Measurements on CsF (Fm-3m) find a volume of 27.11 Å³/atom (diffraction). According to DFT (LDA), rocksalt cesium fluoride has an average volume per atom of 24.4 Å³/atom. At the DFT (r2SCAN) level, AlBN$_{2}$ (#31) ((100)-plane biaxial strain: +2%) shows an average volume per atom of 8.3 Å³/atom. According to r2SCAN+D3(BJ), Sc$_{3}$S$_{4}$ (#139) ((100)-plane biaxial strain: +0.8%) has an average volume per atom of 19.6 Å³/atom. At the r2SCAN+D3(BJ)-ATM level, Mo2SSe2Te (R3m) (+1.2% biaxial strain in the (0001) plane) shows an average volume per atom of 21.4 Å³/atom. At the DFT (LDA) level, Hg$_{2}$SnGeP$_{4}$ (#82) shows an average volume per atom of 23.1 Å³/atom. At the DFT (r2SCAN) level, Zr2AgAuZn2 (P-6m2) shows an average volume per atom of 17.7 Å³/atom. At the DFT (r2SCAN) level, NiCu$_{3}$Ag$_{2}$ (#164) (under uniaxial strain of +1% in the [0001] direction) shows an average volume per atom of 13.4 Å³/atom. According to DFT-PBEsol, HfZrC2 (Pmmn) has an average volume per atom of 12.5 Å³/atom. According to optPBE-vdW, CrB-type yttrium monosilicide (#63) (under uniaxial strain of -4.5% in the [010] direction) has an average volume per atom of 21.2 Å³/atom. At the r2SCAN+D3(BJ) level, phosphorus trifluoride (#40) (at 1.5 GPa) (remark: doubtful) shows an average volume per atom of 15.0 Å³/atom. According to PET-MAD-S 1.6 (machine-learned potential), HgZn$_{4}$STe$_{4}$ (#160) (under uniaxial strain of +0.5% in the [1-100] direction) has an average volume per atom of 28.0 Å³/atom. At the DFT (r2SCAN) level, MoRuAu (Fmm2) shows an average volume per atom of 15.7 Å³/atom. According to PET-MAD-S 1.6 (machine-learned potential), Bi2PS (R-3m) (remark: doubtful: it relaxed to a cell whose proportions differ from the given one's by over 8%) has an average volume per atom of 25.2 Å³/atom. At the rigid-ion Morse (force field) level, BaSrCa$_{2}$O$_{4}$ (#65) shows an average volume per atom of 16.3 Å³/atom. At the DFT-PBEsol level, Cs$_{2}$K$_{3}$NaH$_{4}$Cl$_{2}$ (#5) shows an average volume per atom of 29.5 Å³/atom. According to HSEsol, FeNi$_{4}$Ge$_{3}$ (#123) (remark: doubtful) has an average volume per atom of 12.0 Å³/atom. At the DFT (r2SCAN) level, tricobalt nitride (#187) shows an average volume per atom of 9.3 Å³/atom. According to DFT (r2SCAN), Ga$_{3}$Al$_{2}$N$_{5}$ (#119) has an average volume per atom of 11.0 Å³/atom. In the lab, unstrained MgGeO3 (C2/c) shows a volume of 10.88 Å³/atom (293 K, diffraction). According to DFT (r2SCAN), post-perovskite MgGeO3 (Cmcm) (-2% biaxial strain in the (010) plane) has an average volume per atom of 8.8 Å³/atom. At the HSE06+D3(BJ) level, Ga$_{4}$Se$_{3}$S (#186) ((0001)-plane biaxial strain: -2.4%) shows an average volume per atom of 22.1 Å³/atom. In experiments on CuS (P63/mmc), the volume is 16.82 Å³/atom (55 K, diffraction). At the DFT (LDA) level, copper(II) sulfide (#186) shows an average volume per atom of 16.6 Å³/atom. At the WC level, cesium azide (#166) shows an average volume per atom of 27.2 Å³/atom. According to PET-OMat-S (machine-learned potential), Sn6STe5 (P-3m1) (at 2 GPa) has an average volume per atom of 30.0 Å³/atom. According to SevenNet-l3i5 (machine-learned potential), La$_{2}$PtPdP$_{2}$ (#187) has an average volume per atom of 21.4 Å³/atom.